r2SCAN+rVV10 predicts that trigonal CsMgScBr6 (P312, no. 149) has a mean atomic volume of 37 Å^3/atom.
r²SCAN gives YCuW2O8 (P-1) a mean atomic volume of 13 Å^3/atom. In experiments on YCuW2O8 (P1), the volume is 12.59 Å³/atom (diffraction).
r2SCAN+rVV10 gives Mg5BiSb2 (Immm) a mean atomic volume of 25 Å^3/atom.
r2SCAN+U predicts that tetragonal MgFeRhO4 (P4122, no. 91) has a mean atomic volume of 11 Å^3/atom.
r²SCAN gives rhombohedral Li3Mn3RhS8 (R-3m, no. 166) a mean atomic volume of 17 Å^3/atom.
r2SCAN+rVV10 predicts that orthorhombic C12H22N4O2 (Fdd2, no. 43) has a mean atomic volume of 8 Å^3/atom.
r2SCAN+U gives triclinic Rb4CuGe2O7 (P-1, no. 2) a mean atomic volume of 20 Å^3/atom.
r²SCAN gives monoclinic Zr4NS5 (C2/m, no. 12) a mean atomic volume of 19 Å^3/atom.
r2SCAN+U predicts that trigonal Li2MnO2 (P-3m1, no. 164) has a mean atomic volume of 9 Å^3/atom. When it is measured, the volume is 9.38 Å³/atom (diffraction).
r²SCAN gives tetragonal Ba2PtZn3Sn4 (P-4m2, no. 115) a mean atomic volume of 25 Å^3/atom.
r²SCAN predicts that YbSiO3 (Pm-3m) has a mean atomic volume of 9 Å^3/atom.
r2SCAN+rVV10 predicts that orthorhombic CdH2SBr2 (Cmc21, no. 36) has a mean atomic volume of 21 Å^3/atom.
r²SCAN predicts that trigonal Rb3BaMg2F9 (P-3m1, no. 164) has a mean atomic volume of 17 Å^3/atom.
r2SCAN+rVV10 gives CdHClF2 (P21/m) a mean atomic volume of 12 Å^3/atom.
r²SCAN gives Sr2Pd6InP (Pmmn) a mean atomic volume of 21 Å^3/atom.
r²SCAN gives triclinic Rb4H4Te2O10·10H2O (P-1, no. 2) a mean atomic volume of 11 Å^3/atom.
r2SCAN+rVV10 gives rhombohedral CsK2Ag3P2 (R-3m, no. 166) a mean atomic volume of 27 Å^3/atom.
r²SCAN gives orthorhombic Sc2SiP (Cmcm, no. 63) a mean atomic volume of 19 Å^3/atom.
r²SCAN gives tetragonal Ba2SrCaAu (P4/mmm, no. 123) a mean atomic volume of 50 Å^3/atom.
r2SCAN+U+rVV10 predicts that monoclinic Co(SO4)2 (C2/m, no. 12) has a mean atomic volume of 12 Å^3/atom.
r²SCAN predicts that trigonal YGaGe (P3m1, no. 156) has a mean atomic volume of 21 Å^3/atom.
r²SCAN gives cubic Rb2YNpO6 (Fm-3m, no. 225) a mean atomic volume of 16 Å^3/atom.
r²SCAN predicts that monoclinic YPdP (P21/m, no. 11) has a mean atomic volume of 18 Å^3/atom.
r²SCAN gives UIr2Si2 (I4/mmm) a mean atomic volume of 17 Å^3/atom. Measurements on UIr2Si2 (P4/nmm) find a volume of 16.25 Å³/atom (diffraction).
r²SCAN gives tetragonal CePaO4 (I41/amd, no. 141) a mean atomic volume of 14 Å^3/atom.
r²SCAN predicts that monoclinic W5Mo4 (C2/m, no. 12) has a mean atomic volume of 16 Å^3/atom.
r²SCAN gives triclinic Fr(H2SeO3)(HSeO3) (P1, no. 1) a mean atomic volume of 15 Å^3/atom.
r2SCAN+rVV10 predicts that monoclinic Cs2NaZrI6 (C2/m, no. 12) has a mean atomic volume of 42 Å^3/atom.
r2SCAN+U+rVV10 gives trigonal CsMnSbCl6 (P312, no. 149) a mean atomic volume of 34 Å^3/atom.
r2SCAN+U+rVV10 predicts that monoclinic Rb3Cd2CrCl9 (C2/m, no. 12) has a mean atomic volume of 27 Å^3/atom.
r²SCAN gives monoclinic Ca3Au7Ga4 (C2/m, no. 12) a mean atomic volume of 20 Å^3/atom.
r²SCAN predicts that rhombohedral Na2ThTeO6 (R-3, no. 148) has a mean atomic volume of 14 Å^3/atom.